Simulation summary

| Compound | Space group | System | experiment | Method | Remark | Result |
|---|---|---|---|---|---|---|
| RuTl₂ | Fddd | - | - | DFT (PBEsol) | without LO-TO splitting | highest Γ-point phonon frequency 203 1/cm |
| NbWGe₄ | P4/mmm | in the unit cell of VWGe₄ | - | DFT (PBEsol) | - | bulk resistivity × MFP, c direction 42.62 10⁻¹⁶ Ω m² |
| RuAl | P6₃/mmc | - | - | DFT (PBE) | - | D(E) averaged from about 0.2 eV below to about 0.2 eV above E_F 0.700 states/eV per atom; ⟨v_F⟩ 4.441 10⁵ m/s |
| rock-salt ScAs | - | - | band gap = 0 eV (metallic, no gap) | AM05 | - | calculated electronic band gap 0.00 eV |
| 2H-LiNbS₂ | - | - | - | TASK | - | reciprocal of the direction-averaged inverse hole effective mass 0.527 m_e |
| T2-MgAl2C2 | P-3m1 | -3% uniaxial strain along [11-20], other dimensions held | - | HSE06@PBE | - | calculated E_g^dir 3.834 eV |
| BN | F4̄3m | uniaxially strained by -3% along [110] | - | GFN1-xTB (tight binding) | - | strain energy 15.05 meV atom⁻¹; uniaxial stress σ (positive in tension) -27.91 GPa |
| BeZnSeTe | R3m | +3% uniaxial strain along [0001] | - | DFT-LDA | - | calculated electronic band gap 1.26 eV |
| rock-salt SnAs | Fm-3m | - | - | DFT (PBE) | - | average volume per atom 24.4 Å^3/atom |
| GeSiC₂ | R3m | -3.6% (112̄0) biaxial strain | - | PBEsol on HSE06 bands + SOC | - | orientation-averaged electron mobility at room temperature 671.6 cm2/V·s; electron mobility μ_e normal to the strain plane at room temperature 691.2 cm2/V·s |
| TaWCo₆ | P6̄m2 | - | - | r2SCAN meta-GGA | - | heat of formation 0.02 eV atom⁻¹ |
| SiTi₃N₂ | Amm2 | - | - | PET-OMat-S (machine-learned potential) | - | average volume per atom 13.7 Å^3/atom |
| ScInN₂ | R3m | - | - | DFT-LDA | - | conduction-band effective mass 0.20 m_e |
| TaP | Fdd2 | - | TaP (I41md): band gap = 0 eV (metallic, no gap) | DFT (PBE) | - | calculated electronic band gap 0.00 eV |
| rock-salt ScS | - | under 8 GPa | - | DFT (PBEsol) | - | electronic mean free path ℓ at room temperature 4.504 nm |
| BaPb3Se4 | Pm-3m | - | - | PET-OMAD-S (machine-learned potential) | - | polycrystalline transverse sound velocity 1.692 km/s; elastic-constant Debye temperature T_D 180.5 K |